At the a calculation of Ce³⁺'s light (PBEsol ΔSCF and a learned potential's force constants) level, BrF4LaRb2 in P4/mmm, No. 123 shows a width of each of Ce³⁺'s two emission bands at 300 K of 155 meV.